Calculated properties

We ran EAM (force field) on AgCu2Al (I4/mmm) and found that its compression modulus is 120 GPa.

When MoIr (P4/mmm) is calculated with PET-OMat-S (machine-learned potential), the volume is 15.0 Å3/atom. When MoIr (Pmma) is measured, the volume is 14.64 Å³/atom (diffraction).

When 1T-hafnium(IV) sulfide (P3̄m1) (2 GPa) is calculated with TASK, the calculated minimum direct band gap is 2.564 eV.

We ran MACE-MPA-0 (machine-learned potential) on GeSi7C2 (R3m) and found that its softest optical mode frequency at q = 0 (negative if unstable) is 68.74 cm-1.

When LaIrP (I4₁md) is calculated with r²SCAN+SOC, the formation energy is -1.32 eV/atom.

We ran WC on CrCu₅ (Cmmm) and found that its net magnetization is 0.00 μB/atom.

We ran PET-OMat-S+D3(BJ) (machine-learned potential) on Li2InGaO4 (I-4) (at 6 GPa) and found that its volume is 11.2 Å3/atom.

We ran DFT-HSE06 on Ba₃FeBi₂O₉ (P3̄m1) and found that its elastic stiffness constant C13 is 82.80 GPa, its elastic stiffness constant C33 is 238.8 GPa, its elastic stiffness constant C44 is 74.24 GPa, its largest atomic spin magnetic moment is 4.115 μB, its Poisson's ratio (Hill) is 0.265 and its longitudinal wave speed cL in a polycrystal is 5.526 km/s.

We ran SevenNet-0 (machine-learned potential) on GeSnTeSe (Cm) (remark: doubtful: it relaxed to a cell whose proportions differ from the given one's by over 8%) and found that its G_VRH is 5.82 GPa, its Hill-averaged Young's modulus is 15.97 GPa, its highest Γ-point phonon frequency of the simulation cell is 169.5 cm-1, its Poisson's ratio (Hill) is 0.372, its longitudinal wave speed cL in a polycrystal is 2.249 km/s and its isotropic aggregate VS is 1.016 km/s.

When Pb₄Mg₃Se₂Te₅ (R3m) is calculated with DFT-PBEsol, the electron effective mass is 0.61 mₑ.

When Ba₂Y₂O₅ (C2/m) is calculated with DFT-PBEsol, the volume is 16.9 Å3/atom.

We ran RPA@r²SCAN on Ti₂Se (P6₃/mmc) and found that its formation energy is -0.82 eV/atom.

When Mn₃Co₄Ru₂Bi₃ (Imm2) is calculated with DFT-PBEsol, the net magnetization is 1.33 μB/atom.

When Ba2Rh (Fm-3m) (on the lattice of Sr2Rh) is calculated with WC+SOC, the calculated VBM–CBM gap is 0.00 eV.

We ran AM05 on CsVOBrCl3 (P1) and found that its calculated VBM–CBM gap is 0.90 eV.

We ran HSEsol on NiAu₃ (I4/mmm) (remark: doubtful) and found that its Fermi velocity averaged over the Fermi surface is 9.108 10⁵ m/s.

When Hf₄CuZnN₂ (P6̄m2) is calculated with PET-MAD-S 1.6 (machine-learned potential), the volume is 15.1 Å3/atom.

When HfTa₂W₃ (P3̄m1) is calculated with DFT-PBEsol, the in-plane ρ0 × λ (⊥ c) is 6.349 10⁻¹⁶ Ω m², the ρλ along the c-axis is 7.455 10⁻¹⁶ Ω m², the Poisson's ratio (Hill) is 0.364, the longitudinal wave speed cL in a polycrystal is 4.289 km/s, the isotropic aggregate VS is 1.981 km/s and the θD from the mean sound velocity is 258.9 K.

We ran HISS on Ge₉C (R3m) and found that its volume is 20.3 Å3/atom.

When CsNa4Cl5 (Immm) is calculated with mTASK, the electron effective mass is 0.83 mₑ.

When ordered Mg₀.₅Zn₀.₅Y₂ScN (I4/mmm) is calculated with SevenNet-l3i5 (machine-learned potential), the volume is 21.1 Å3/atom.

We ran DFT-r2SCAN on PbSbO₂Br (Cmcm) and found that its a-axis lattice constant is 5.694 Å, its b is 12.88 Å, its unit-cell edge length c is 5.503 Å, its mass per unit volume is 7.257 g/cc, its mean distance to the closest neighbouring atom is 2.421 Å and its mean interatomic distance between bromine and its 16 nearest neighbouring atoms is 3.620 Å.

When ZrGe (zirconium monogermanide) (Fm3̄m) is calculated with DFT-r2SCAN, the formation energy is -0.86 eV/atom.

When Sn₃CdSSe₃ (R3m) is calculated with DFT-HSE06, the calculated VBM–CBM gap is 0.43 eV.